cryolite-type YK$_{3}$F$_{6}$ in P2$_{1}$/c was studied in HSE06+D3, where its theoretical direct band gap equals 8.95 eV.
Within CAM-B3LYP, CuP$_{2}$ in P2$_{1}$/c (structure from r2SCAN relaxation) is found to have a theoretical direct band gap of 4.32 eV.
palmierite-type V$_{2}$Ba$_{3}$O$_{8}$ (structure from r2SCAN relaxation) was studied in HSE06 with spin-orbit coupling, where its theoretical direct band gap equals 5.55 eV. Experiment gives V2Ba3O8 (R-3m) an optical gap of 3.57 eV (powder, diffuse reflectance edge).
Er$_{2}$Ba$_{3}$P$_{4}$S$_{16}$ in Pbcn (structure from r2SCAN relaxation) was studied in an optimally tuned hybrid (remark: 4f levels left out), where its theoretical direct band gap equals 4.27 eV.